First-principles data

MoWS2Se2 (space group P2/m) | HSE06+D3 | theoretical energy gap: 1.51 eV [expt.: MoWS2Se2 (alloy, P63/mmc): optical gap 1.74 eV (nanostructure, UV-Vis absorbance)]
Pd2Cu (space group I4/mmm), (0 0 1) facet, 11.0 Å thick film | HSE | theoretical energy gap: 0.00 eV
MgSc2Hf (space group R-3m), (10-10) facet, 4.6 Å thick film | HSE12 | theoretical energy gap: 0.00 eV
PdAuSn (space group I4mm), (1 1 0) facet, 7.5 Å thick film | HSE | theoretical energy gap: 0.00 eV
In5P4Sb (space group Imm2), (010) surface, 10.6 Å film | sX-LDA | theoretical energy gap: 0.65 eV
CrRh8 (space group I4/mmm), (1 1 0) facet, 11.3 Å thick film | HISS | theoretical energy gap: 0.00 eV
ordered SnS1.2Se0.8 (space group C2/m), nanosheet, number of layers: 2 | HSE06+D3 | theoretical energy gap: 1.80 eV [expt.: bulk SnS1.2Se0.8 (alloy, P-3m1): band gap 1.71 eV (300 K, piezoreflectance)]
Y2NbVO8 (space group I-4m2) | M05 | theoretical energy gap: 5.98 eV